Calculated properties

ScPtAgAl [F-43m], on the lattice of ScPtCuAl by r2SCAN+D3(BJ)-ATM => calculated band gap 0.00 eV
Na2CaHfTe4 [#10], (010) in-plane biaxial strain of -1% by HSE06 => calculated band gap 0.95 eV
LiNaBi2S4 [#10], in the unit cell of LiNaBi2Se4 by LDA => calculated band gap 1.13 eV
RaSr2Hg6As6 [#162], in the unit cell of RaSr2Cd6As6 by r2SCAN => calculated band gap 0.00 eV
Cu4SnGeTe6 [#8], -1% [010] uniaxial strain by r2SCAN => calculated band gap 0.00 eV
Au7Li [#139], in the unit cell of Au7Cu by HISS => calculated band gap 0.00 eV
Cs2InBiBr6 [#225], (001) in-plane biaxial strain of -1% by GW (G0W0 from r2SCAN) => calculated band gap 1.61 eV
Ga2AlN2P [Imm2], +0.5% biaxial strain in the (010) plane by B1WC => calculated band gap 1.14 eV
MoSeTe [#164] by HSE06+D3(BJ) => calculated band gap 0.83 eV
WReS2Te2 [#8] by BEEF-vdW => calculated band gap 0.00 eV
AgPtCuAl5 [P4mm] by HSE12 => calculated band gap 0.00 eV
Ga2Te5 [#87] by RS-DDH => calculated band gap 1.43 eV; vs experiment: Ga2Te5 (I4/m): smallest direct gap = 1.36 eV (film, optical absorption corrected for scattering)
pyrochlore Y2Ru2O7, -1.5% [001] uniaxial strain by mTASK => calculated band gap 0.00 eV
LiAgF2 [#51] by r2SCAN => calculated band gap 0.79 eV
BaV5O8 [#83] by r2SCAN-L => calculated band gap 0.00 eV
Zr2Ti2Fe2As3 [Ima2] by PBEsol+DMFT => calculated band gap 0.00 eV